Calculated properties

Calculations on RbTbSe<sub>2</sub> (rubidium terbium selenide) (space group No. 166) (structure from r2SCAN with the rVV10 vdW correction) with r2SCANh (remark: 4f levels left out) yield a calculated electronic band gap of 2.79 eV.
Calculations on RbSn2Br5 (space group I4/mcm) with B3LYP yield a mean atomic volume of 38.6 Å^3/atom.
With vdW-DF2, we obtain for HfPtSn (space group F-43m) a calculated min. direct gap of 1.32 eV.
In experiments on ZrNi (Cmcm), the volume is 16.65 Å³/atom (diffraction). With HSE, we obtain for B33 ZrNi a mean atomic volume of 16.4 Å^3/atom.
With r2SCANh, we obtain for Mg3(BO3)2 (space group Pnnm) an E<sub>f</sub> of -2.90 eV per atom.
As measured, Cs4Ge(P2Se6)2 (Pca21) has a volume of 32.01 Å³/atom (293 K, diffraction). With B3LYP, we obtain for Cs<sub>4</sub>Ge(P<sub>2</sub>Se<sub>6</sub>)<sub>2</sub> (space group No. 29) (remark: it relaxed far from the starting structure) a mean atomic volume of 39.9 Å^3/atom.
With optB86b-vdW, we obtain for alpha-VIr a magnetic moment of 0.00 μB per atom.
Calculations on B2 ScAg (at the r2SCAN geometry) with RPA yield a crystal cohesive energy of 3.58 eV per atom.